DFT results

Q: What does DFT-PBEsol give for EuPdCdIn (F4̄3m, No. 216)?
A: The density is 9.318 g/cm3, the average distance from each atom to its closest neighbor is 3.040 Å, the a is 7.022 Å and the avg. NN distance at the In site (8 neighbors) is 3.040 Å.

Task: estimate the PBE+U result for Gd₃Pt₂Ga₉ (Immm, No. 71).
Answer: V/N 19 Å³/atom

Q: What does DFT-PBEsol give for InNi₃ (Cmmm, No. 65) (at the lattice parameters of PdNi₃)?
A: The magnetic moment per atom is 0.1 μ_B/atom.

Q: What does PET-OMat-S (machine-learned potential) give for Li₂Al₄PtNi (R3̄m, No. 166)?
A: The ΔH_f is -0.7 eV per atom.

Task: estimate the SevenNet-0 (machine-learned potential) result for barium dititanate (C2/m, No. 12) (+1.5% biaxial strain parallel to (001)).
Answer: V/N 13 Å³/atom
When unstrained BaTi2O5 (C2/m) is measured, the volume is 12.68 Å³/atom (diffraction).

Task: estimate the DFT-PBEsol result for CrP (P-6m2).
Answer: ΔH_f -0.6 eV per atom
As measured, CrP (Pnma) has a formation enthalpy of -106.7 kJ/mol, or -0.5529 eV/atom (298 K, relative to red phosphorus).

Q: What does DFT-r2SCAN give for Pb4Ge5C (R3m) (on the lattice of Sn4Ge5C)?
A: The calculated band gap is 0.0 eV.

Task: estimate the DFT-PBEsol result for ordered Mg₀.₅Zn₀.₅O (P3m1, No. 156) (ε_[112̄0] = +3%, uniaxial).
Answer: lowest Γ-point phonon frequency excluding acoustic modes (imaginary reported as negative) 129.3 cm⁻¹, average ε_∞ 3.836 and static refractive index n(0) averaged over directions 1.958